Simulation summary

| compound | symmetry | case | functional | remark | result | observed |
|---|---|---|---|---|---|---|
| Ru | - | [11-20] axis strained uniaxially by -1.5% | EAM (force field) | - | lowest ω_opt(Γ) (< 0 if imaginary) 145.2 cm^-1 | - |
| D019 SnFe₃ | - | biaxial ε∥ = -1.2%, (0001) plane | r2SCAN | - | total magnetic moment per atom 1.98 μB per atom | unstrained SnFe3 (P63/mmc): saturation moment per atom 1.7 μB (single crystal, 2 K, SQUID magnetometry) |
| MoNiO₃ | R-3, no. 148 | biaxial ε∥ = -2%, (0001) plane | HSE06 | - | V/N 9.9 Å³/atom | - |
| CaSO4 | Pmn21 | - | LDA | - | calculated band gap 6.06 eV | - |
| IrNbTi₂ | P4₂/mmc, no. 131 | - | r2SCAN+SOC | - | formation energy from the elements -0.60 eV per atom | - |
| PNO2H6 | C2/m | - | rVV10 | - | lowest ω_opt(Γ) (< 0 if imaginary) -663.8 cm^-1 | - |
| rhombohedral β-CuCNS | - | - | PBEsol | - | V/N 16.6 Å³/atom | CuCNS (Pbca): volume 16.53 Å³/atom (diffraction) |
| Al₂InAs₃ | Imm2, no. 44 | - | PBEsol | - | V/N 24.5 Å³/atom | - |
| SnCdNa₂Te₄ | I-4, no. 82 | lattice parameters set to Na₂ZnSnTe₄ values | r2SCAN | without LO-TO splitting | highest Γ-point phonon frequency 199 cm^-1 | - |
| h-BN | P6₃/mmc, no. 194 | [1-100] axis strained uniaxially by -1.5% | QSGW | - | calculated band gap 6.93 eV | unstrained BN (hexagonal, P63/mmc): band gap 5.8 eV (direct) |
| Ti₂Sc₂SiGe | Imma, no. 74 | - | r2SCAN+SOC | - | density of electronic states g(E) within roughly 0.4 eV on either side of the Fermi level 0.789 states/eV per atom; energy relative to the composition-weighted average of ScTiSi and ScTiGe in their P4/nmm forms 0.235 meV/atom | - |
| GaRh₂Ge | Fm-3m, no. 225 | - | PBEsol | - | density of electronic states g(E) within roughly 0.2 eV on either side of the Fermi level 0.926 states/eV per atom; avg. Fermi velocity vF 2.801 10⁵ m/s; C11 178.2 GPa; C12 218.0 GPa; C44 49.59 GPa | - |
| AlIn₃NP₃ | Cm, no. 8 | sheared by +3.6% between the [001] and [010] axes | PBEsol | - | lowest ω_opt(Γ) (< 0 if imaginary) 53.26 cm^-1 | - |
| Ga₄InCuTe₈ | P-42m, no. 111 | - | Hartree-Fock | - | calculated band gap 6.46 eV | - |
| In3Ga3P5As | P3m1 | - | PBEsol | - | lowest ω_opt(Γ) (< 0 if imaginary) 33.09 cm^-1; average lattice thermal conductivity at 300 K 16.86 W/m-K; κL (⊥ c, 300 K) 19.69 W/m-K; orientation-averaged phonon thermal conductivity at 300 K for isotopically pure material 17.09 W/m-K | - |
| BaIn2Te4 | I422 | - | rev-vdW-DF2 | doubtful: it includes the strain energy of another functional's geometry | formation energy from the elements -0.74 eV per atom | - |
| Co3ZnC | Pm-3m | - | HSE06 | - | density of electronic states g(E) within roughly 0.2 eV on either side of the Fermi level 0.157 states/eV per atom; degree of spin polarisation around EF -27.89 %; maximum local spin moment 1.964 μB | - |
| Cu₂WNbTa₂ | Cmmm, no. 65 | - | HSE06 | - | calculated band gap 0.00 eV | - |
| CaBaH₂N₂ | I4₁md, no. 109 | - | PBEsol+D3 | doubtful | hole conductivity effective mass (directional harmonic mean) 0.802 mₑ | - |
| SnRh₂Cr | I4/mmm, no. 139 | [110] axis strained uniaxially by -2% | PBEsol | - | total magnetic moment per atom 0.00 μB per atom | - |
| ordered Mg₀.₅Zn₀.₅O | R3m, no. 160 | [11-20] axis strained uniaxially by -1.5% | PBEsol | - | V/N 11.8 Å³/atom | - |
| Pt2P3N | P21 | - | MACE-MPA-0 (machine-learned potential) | - | formation energy from the elements -0.32 eV per atom | - |
| B₄P₂AsSb | Pmm2, no. 25 | under 10 GPa | PET-OMAD-S (machine-learned potential) | - | average lattice thermal conductivity at 300 K 185.0 W/m-K; orientation-averaged phonon thermal conductivity at 300 K for isotopically pure material 210.9 W/m-K | - |
| GaMoNbTi | P4mm, no. 99 | - | r2SCAN | - | ρ0λ within the basal plane 25.50 10⁻¹⁶ Ω m²; ρλ along the c-axis 19.57 10⁻¹⁶ Ω m² | - |
| CrPbF₆ | R-3m, no. 166 | - | MACE-MPA-0 (machine-learned potential) | without LO-TO splitting | highest Γ-point phonon frequency 556 cm^-1 | - |
| Mg3CdTe4 | P-43m | -1.5% uniaxial strain along [111] | LDA | - | calculated Eg (direct) 1.585 eV | Mg3CdTe4 (alloy, F-43m): band gap 2.8 eV (film) |
| Cu₃Te₂ | R32, no. 155 | - | PBEsol | - | V/N 19.0 Å³/atom | - |
| InPtRhTi | I-4m2, no. 119 | lattice parameters set to ScRhPtIn values | LDA | - | calculated band gap 0.00 eV | - |
| IrCsS₂ | P-3m1, no. 164 | - | PET-MAD-S 1.6 (machine-learned potential) | - | formation energy from the elements -0.81 eV per atom | - |
| Pd₉V₂Ta | P-3m1, no. 164 | - | SevenNet-0 (machine-learned potential) | - | bulk modulus B0 161 GPa | - |
| HgCd₂ZnS₃Se | Pm, no. 6 | - | r2SCAN | - | CBM effective mass 0.11 mₑ | - |
| Heusler TiFe2Sn | Fm-3m | - | LDA | - | lowest ω_opt(Γ) (< 0 if imaginary) 238.5 cm^-1 | - |